DFT results

Calculations on Al5Sb3Te3 (Pmm2) with r²SCAN+rVV10 with the gap of HSE06, with independent particles yield a highest principal long-wave refractive index of 2.91 and an energy of the single oscillator that stands for its dispersion of 4.6 eV.
Calculations on sulvanite Cu3NbTe4 with r²SCAN+rVV10 yield a lowest optical vibration at Γ of 65 cm⁻¹, a highest vibration at Γ, with the longitudinal shift of 266 cm⁻¹ and a mean frequency of the polar vibrations of 120 cm⁻¹.
Calculations on Cu4CdZnSn2S8 (P-42m) with r²SCAN yield a bulk modulus of 74 GPa.
With r²SCAN+U, we obtain for ZnNiSi2O6 (C2/c) a volume of 10.8 Å³/atom.
Calculations on 3R-MoS2 (R3m) with HSE06+D3 yield a computed band gap of 1.24 eV.
Calculations on BaCaSn (Pnma) with G0W0@r²SCAN, before the exciton yield a computed band gap by G0W0, before the exciton of 0.75 eV.
Calculations on CaGa2P2 (P63/mmc) with r²SCAN+rVV10 yield a lattice thermal conductivity along a at 300 K by the Boltzmann equation in r2SCAN of 11.49 W/(m K), a lattice thermal conductivity along b at 300 K by the Boltzmann equation in r2SCAN of 11.49 W/(m K), a lattice thermal conductivity along c at 300 K by the Boltzmann equation in r2SCAN of 8.33 W/(m K), a free path beyond which half of the heat is carried at 300 K by the Boltzmann equation in r2SCAN of 51.5 nm, a mean lattice thermal conductivity with one isotope of each element at 300 K by the Boltzmann equation in r2SCAN of 10.70 W/(m K) and a share of the heat-carrying phonons' scattering that is by four-phonon collisions at 300 K by the Boltzmann equation in r2SCAN of 4.8 %.
Calculations on calciotantite (CaTa4O11) with r²SCAN yield a computed band gap of 4.09 eV. In experiments on it, the band gap is 4.4 eV (powder).
With r²SCAN, we obtain for LiBiO3(011) surface (Pccn) a surface energy of 1.31 J/m2.
With r²SCAN+rVV10, we obtain for TaCo3Ga2 (P-3m1) a volume of 12.4 Å³/atom.
With Boltzmann equation in PET-OMat, on a structure that the potential relaxed and DFT didn't, we obtain for IrVO5 (Pnma) (temperature: 300) a mean width of the phonons, as a share of their frequency, at 300 K by the Boltzmann equation in a learned potential of 2.06 %, a share of the lattice thermal conductivity that is tunnelling between modes at 300 K by the Boltzmann equation in a learned potential of 5.51 %, a share of the heat-carrying phonons' scattering that is by four-phonon collisions at 300 K by the Boltzmann equation in a learned potential of 9.5 % and a free path beyond which half of the heat is carried at 300 K by the Boltzmann equation in a learned potential of 29.2 nm.
With r²SCANh, we obtain for Cd2Zn2TeSe3 (C2) a volume of 26.9 Å³/atom.
With r²SCAN+rVV10, we obtain for Sr2Cu2CoO2Se2 (I4/mmm) a magnetic moment of 0.00 μB/atom.
Calculations on cubic Na3SbSe4 with HSE06 yield a computed least direct gap of 1.93 eV.
With r²SCAN, we obtain for CaGa4 (I4/mmm) a density of 5.34 g/cm³, an energy above competing phases of -26 meV/atom, a cohesive energy of 3.11 eV/atom and a states at Fermi level of 0.15 per eV per atom.
With HSE06+D3, we obtain for InGeTe3 (P-31m) a lattice thermal conductivity along a at 300 K by the Boltzmann equation in HSE06 of 2.00 W/(m K), a lattice thermal conductivity along b at 300 K by the Boltzmann equation in HSE06 of 2.00 W/(m K), a lattice thermal conductivity along c at 300 K by the Boltzmann equation in HSE06 of 0.90 W/(m K), a share of the heat-carrying phonons' scattering that is by four-phonon collisions at 300 K by the Boltzmann equation in HSE06 of 7.0 %, a lattice thermal conductivity in its best direction at 300 K by the Boltzmann equation in HSE06 of 2.00 W/(m K) and a free path beyond which half of the heat is carried at 300 K by the Boltzmann equation in HSE06 of 31.4 nm. Measurements on InGeTe3 (R-3) find a thermal conductivity of 0.75 W/(m K) (polycrystal, 95% dense, 295 K, laser flash).
With r²SCAN+rVV10, we obtain for CsKTe(001) surface (P4/nmm) a surface energy of 0.20 J/m2.
Calculations on PbTe2(111) surface (I4/mcm) with r²SCAN yield a surface energy of 0.23 J/m2.
Calculations on Sr7Au5 (C2/m) with r²SCAN+rVV10 yield a width of the clear window above the lowest plasmon of 0.15 eV, a width of the hyperbolic range of photon energy of 0.00 eV, a chroma C* of 6, a lightness L* of 86, a redness a* of -2 and a yellowness b* of 6.
Calculations on SrSi6N8 (Imm2) (temperature: 300, mass of: Sr, mass: 226.0) with Boltzmann equation in r²SCAN, with Sr's mass set to 226 yield a mean lattice thermal conductivity at 300 K by the Boltzmann equation in r2SCAN, with one element's mass changed of 14.28 W/(m K), a mean lattice thermal conductivity with one isotope of each element at 300 K by the Boltzmann equation in r2SCAN, with one element's mass changed of 14.60 W/(m K), a mean width of the phonons, as a share of their frequency, at 300 K by the Boltzmann equation in r2SCAN, with one element's mass changed of 0.67 %, a share of the lattice thermal conductivity that is tunnelling between modes at 300 K by the Boltzmann equation in r2SCAN, with one element's mass changed of 2.46 %, a share of the heat-carrying phonons' scattering that is by four-phonon collisions at 300 K by the Boltzmann equation in r2SCAN, with one element's mass changed of 9.2 % and a free path beyond which half of the heat is carried at 300 K by the Boltzmann equation in r2SCAN, with one element's mass changed of 20.9 nm.
With phonons at Γ and the response to a field (r²SCAN+rVV10), we obtain for Ag2CdSiTe4 (I-42m) a static permittivity, as AMSET was given it of 11.7 and a polar phonon's effective energy of 18 meV.
Calculations on SrCdCl4 (I41/a) with r²SCAN yield a formation energy of -2.09 eV/atom.
Calculations on Bi2Sb2Te3Se3 (R3m) with r²SCAN+rVV10 yield a lowest optical vibration of 15 cm⁻¹ and a highest vibration at Γ, with the longitudinal shift of 184 cm⁻¹.
Calculations on Li2FeInO4 (I-4m2) with r²SCAN+U yield a density of 5.16 g/cm³ and an energy above competing phases of 29 meV/atom.